| formula | symmetry | method | result | lab value |
|---|---|---|---|---|
| monoclinic scandium chloride (Sc7Cl10) | C2/m | r2SCAN meta-GGA | effective mass of holes in the b direction 1.9 mₑ | - |
| tetragonal Mo2Ca2SrRa3O12 | P-4m2 | r2SCAN meta-GGA | effective mass of holes in the a–b plane 2.7 mₑ; effective mass of holes in the c direction 2.8 mₑ | - |
| tetragonal nickel aluminum chromium oxide (NiAlCrO4) | P4_1 | r²SCAN+U | effective mass of holes in the a–b plane 24 mₑ; effective mass of holes in the c direction 5.3 mₑ | - |
| monoclinic bismuth copper sulfide (Bi3CuS5) | C2/m | r2SCAN meta-GGA | effective mass of holes in the b direction 0.56 mₑ; m_h* (2° from a) 0.79 mₑ; hole effective mass at 2° from the c* axis 12 mₑ | - |
| triclinic RhGeF6 | P-1 | r2SCAN meta-GGA | hole effective mass along a direction 14° from [01−1] 4.8 mₑ; m_h* (16° from a) 12 mₑ; hole effective mass along a direction 10° from [1−1−1] 24 mₑ | - |
| BaPtNpO6 | P312 | r2SCAN meta-GGA | effective mass of holes in the a–b plane 2.8 mₑ; effective mass of holes in the c direction 3.1 mₑ | - |
| hexagonal Al2H3P3O9 | P6_3/m | r2SCAN meta-GGA | effective mass of holes in the a–b plane 29 mₑ; effective mass of holes in the c direction 3.4 mₑ | - |
| triclinic BaMn2P4O14 | P-1 | r²SCAN+U | hole effective mass along a direction 10° from [1−10] 6.6 mₑ; hole effective mass along a direction 9° from [11−1] 8.1 mₑ; hole effective mass along a direction 5° from [111] 12 mₑ | - |
| tetragonal barium iron bromide (BaFeBr4) | I4_122 | r²SCAN+U+rVV10 | effective mass of holes in the a–b plane 27 mₑ; effective mass of holes in the c direction 6.3 mₑ | - |
| rhombohedral lithium strontium niobium nitride (Li3SrNbN3) | R-3 | r2SCAN meta-GGA | effective mass of holes in the a–b plane 6.5 mₑ; effective mass of holes in the c direction 12 mₑ | - |
| triclinic C16H12Cd3N2O16 | P-1 | r²SCAN+rVV10 | hole eff. mass (14° from bc-plane normal) 2.9 mₑ; hole mass m_h at 8° off the b-axis 4.9 mₑ | - |
| monoclinic LiXe3F12As | P2_1 | r²SCAN+rVV10 | effective mass of holes in the b direction 36 mₑ; hole eff. mass (20° from bc-plane normal) 37 mₑ | - |
| ScNpCl6 | C2/m | r²SCAN+rVV10 | hole effective mass along a direction 2° from [10−1] 2.8 mₑ; hole effective mass along a direction 3° from [101] 18 mₑ; effective mass of holes in the b direction 46 mₑ | - |
| tetragonal NH4AgMoS4 | I-4 | r²SCAN+rVV10 | effective mass of holes in the a–b plane 6.8 mₑ; effective mass of holes in the c direction 0.82 mₑ | - |
| monoclinic magnesium vanadium chloride (MgV2Cl6) | C2/m | r²SCAN+U+rVV10 | effective mass of holes in the b direction 7.3 mₑ; m_h* (3° from a) 14 mₑ | - |
| monoclinic rubidium copper thorium telluride (Rb2Cu2ThTe4) | C2/m | r²SCAN+rVV10 | effective mass of holes in the b direction 0.28 mₑ; m_h* along a 1.5 mₑ | - |
| orthorhombic UTeI | Pmmn | r²SCAN+rVV10 | m_h* along a 1.3 mₑ | - |
| AgCuPtF6 | P42nm | r2SCAN meta-GGA | effective mass of holes in the a–b plane 7.7 mₑ; effective mass of holes in the c direction 37 mₑ | - |
| triclinic silver rhodium fluoride (AgRhF6) | P-1 | r2SCAN meta-GGA | m_h* (40° from a) 1.3 mₑ; effective hole mass at 12 degrees from the direction perpendicular to the a–c plane 4.2 mₑ; hole effective mass at 37 degrees from the crystallographic c direction 6.5 mₑ | - |
| triclinic SrBi6O20P4 | P-1 | r2SCAN meta-GGA | hole effective mass along a direction 23° from [101] 3.9 mₑ; hole effective mass along a direction 8° from [10−1] 5.5 mₑ; hole mass m_h at 12° off the b-axis 7.6 mₑ | - |
| orthorhombic cesium sodium neptunium oxide (CsNa2NpO5) | Immm | r2SCAN meta-GGA | effective mass of holes in the b direction 1.3 mₑ; effective mass of holes in the c direction 2.5 mₑ; m_h* along a 2.7 mₑ | - |
| monoclinic PbInO5As | C2/c | r2SCAN meta-GGA | hole effective mass along a direction 12° from [101] 2.8 mₑ; effective mass of holes in the b direction 3.1 mₑ; hole effective mass along a direction 10° from [10−1] 16 mₑ | - |
| monoclinic Pb2As3O6Br | P2_1/m | r2SCAN meta-GGA | hole effective mass along a direction 8° from [10−1] 2.2 mₑ; effective mass of holes in the b direction 4.4 mₑ; hole effective mass along a direction 7° from [101] 5.1 mₑ | - |
| TaF5 | Cc | r²SCAN+rVV10 | m_h* (⊥ bc plane) 18 mₑ; effective mass of holes in the b direction 19 mₑ; effective mass of holes in the c direction 31 mₑ | - |
| tetragonal MnTlBr2Cl | P4/mmm | r²SCAN+U+rVV10 | effective mass of holes in the a–b plane 1.4 mₑ; effective mass of holes in the c direction 3.1 mₑ | - |
| Ca4Ti3SnSi4O20 | P-1 | r2SCAN meta-GGA | hole effective mass along a direction 6° from [110] 2.5 mₑ; hole effective mass at 19° from the c* axis 6.7 mₑ; hole effective mass along a direction 18° from [1−10] 16 mₑ | - |
| monoclinic hafnium tin sulfide (HfSnS4) | P2/m | r²SCAN+rVV10 | hole effective mass perpendicular to the ab plane 0.37 mₑ; effective mass of holes in the b direction 3.2 mₑ; m_h* along a 7.7 mₑ | - |
| monoclinic C7H7NO5 | P2_1/c | r²SCAN+rVV10 | hole eff. mass (7° from bc-plane normal) 7.9 mₑ; effective mass of holes in the b direction 22 mₑ; hole effective mass at 7 degrees from the crystallographic c direction 50 mₑ | - |
| tetragonal cesium rubidium cadmium chloride (Cs2RbCd2Cl7) | I4/mmm | r²SCAN+rVV10 | effective mass of holes in the a–b plane 1.3 mₑ | - |
| C15H14ClN5O4 | C2/c | r²SCAN+rVV10 | m_h* (6° from a) 11 mₑ; hole effective mass at 6° from the c* axis 35 mₑ | - |
| RbMnI3 | P-1 | r²SCAN+U+rVV10 | hole effective mass along a direction 10° from [111] 2.6 mₑ; hole eff. mass (17° from bc-plane normal) 22 mₑ; hole effective mass along a direction 4° from [01−1] 32 mₑ | - |
| rhombohedral bismuth selenide (Bi2Se3) | R-3c | r²SCAN+rVV10 | effective mass of holes in the a–b plane 0.25 mₑ; effective mass of holes in the c direction 0.36 mₑ | Bi2Se3 (R-3m): hole mass 0.24 m_e (in the basal plane, magneto-transport), hole mass 0.125 m_e |